Within r2SCAN, NbC (P63mc) is found to have a density of states within about 0.4 eV of the Fermi level of 0.476 states/eV per atom.
Within LDA, LuScO₂Cl₂ (P4mm) is found to have a mean electron mass of 1.79 m_e.
Within MS2, LaScO3 (P3m1) (remark: doubtful: it includes the strain energy of another functional's geometry) is found to have an energy of formation of -3.40 eV/atom.
YScAl₂N₄ (C2/m) was studied in LDA, where its energy of formation equals -1.97 eV/atom.
Within r²SCAN+D3(BJ), MgSn₃O₄ (Pmm2) is found to have a theoretical band gap of 0.59 eV.
GeSi3 (Fmm2) (-0.5% uniaxial strain along [001]) was studied in mBJ, where its theoretical band gap equals 0.76 eV.
Within PBEsol, Ag5PS4Cl2 (Amm2) is found to have a theoretical band gap of 1.34 eV. In the lab, it shows an optical gap of 2.71 eV (at room temperature, by diffuse reflectance).
AlNbO₂Se₂ (Cmmm) was studied in TPSS (remark: doubtful: it includes the strain energy of another functional's geometry), where its energy of formation equals -1.42 eV/atom.
Within PBE+D3(BJ), zinc-blende AlAs (F-43m) is found to have a volume of 22.8 Å³/atom. As measured, it has a volume of 22.67 Å³/atom (diffraction).
Within PET-OMat-S (machine-learned potential), GeSi₄C₅ (P3m1) is found to have a lowest optical phonon at the zone centre (negative if imaginary) of 131.1 cm⁻¹.
Within PBEsol, SnPb (Fm3̄m) (on the lattice of SnSb) is found to have a density of states within about 0.2 eV of the Fermi level of 0.548 states/eV per atom, an elastic constant C11 of 144.8 GPa, an elastic constant C12 of 23.55 GPa and an elastic constant C44 of -0.98 GPa.
Within revTPSS, Co₂Pd₂Fe (R3m) is found to have a density of states within about 0.2 eV of the Fermi level of 0.932 states/eV per atom, a spin polarisation near the Fermi level of -62.11 % and a largest spin moment on one atom of 2.771 μB.
Within PBE, Sr2PbTi3O9 (P4/mmm) (-1% biaxial strain in the (001) plane) is found to have a volume of 12.2 Å³/atom.
BaWO4 (I41/a) (at 6 GPa) was studied in r²SCAN+rVV10 (remark: doubtful), where its hole mass (harmonic mean over directions) equals 2.623 m_e.
Within PBE+D3(BJ), PbSi₄C₇ (P6̄) (-1.5% uniaxial strain along [1-100]) (remark: doubtful: the gap is so narrow that the bands may be inverted) is found to have a mean electron mass of 0.05 m_e.
Within PBE, TaWCN (Pmm2) (-1.5% uniaxial strain along [001]) is found to have a density of states within about 0.2 eV of the Fermi level of 0.084 states/eV per atom, an energy relative to the unstrained cell of 4.407 meV/atom and a uniaxial stress, positive in tension of -8.834 GPa.
Within RPBE, lithium hexafluoromanganate(IV) (P4₂/mnm) (-0.8% biaxial strain in the (001) plane) is found to have a hole mass (harmonic mean over directions) of 6.121 m_e and a largest spin moment on one atom of 2.644 μB.
Within PBEsol, Ag₃Cd₃Sn₂ (Pmm2) is found to have a lattice constant a of 4.615 Å, a lattice constant b of 5.952 Å, a lattice constant c of 6.017 Å, a density of 9.025 g/cm³ and a mean distance to the nearest neighbour of 2.902 Å.
GaAl₂P₃ (P3m1) was studied in PET-MAD-S 1.6 (machine-learned potential), where its volume equals 20.4 Å³/atom.
PbCdSn₂S₄ (C2/m) (-0.75% biaxial strain in the (100) plane) was studied in LDA, where its energy relative to the unstrained cell equals 0.705 meV/atom and its mean in-plane stress, positive in tension equals -0.661 GPa.
CdZn₃O₄ (P3m1) (+3% uniaxial strain along [0001]) was studied in PBEsol, where its volume equals 12.8 Å³/atom.
beta-disodium disulfide (at 4 GPa) was studied in PBEsol (remark: doubtful), where its hole mass (harmonic mean over directions) equals 0.844 m_e.
Within MACE-MPA-0+D3(BJ) (machine-learned potential), MgZnGe₂O₆ (R3) is found to have a shear modulus (Hill average) of 79.17 GPa, a Young's modulus (Hill average) of 205.9 GPa, an elastic constant C11 of 341.1 GPa, an elastic constant C12 of 141.5 GPa, an elastic constant C13 of 85.25 GPa and an elastic constant C33 of 265.8 GPa.
Within PET-OMat-S (machine-learned potential), TiWAl₂ (Pmmm) (+4.5% shear strain between [001] and [010]) is found to have an energy relative to the unstrained cell of 10.07 meV/atom and a shear stress of 4.550 GPa.